Task: estimate the r²SCAN with independent particles and r²SCAN's gap, at long wavelengths result for Ba3Zn2As2O2 in R-3m.
Answer: IPA birefringence Δn(0) in the static limit 0.577 and static refractive index in the independent-particle approximation 2.90

Q: What does DFT (PBEsol) give for CuGaAl in F-43m?
A: The ωln is 18.9 meV and the product λ⟨ω²⟩ of EPC constant and mean square phonon frequency is 170 meV².

Q: What does hybrid DFT (HSE06) give for actinium oxide (Ac2O3) in P-3m1?
A: The cell volume per atom is 18.2 Å^3/atom.
When it is measured, the volume is 18.16 Å³/atom (diffraction).

Q: What does r²SCAN+rVV10 give for RbKSe3 in Cmc21?
A: The cell volume per atom is 31.4 Å^3/atom.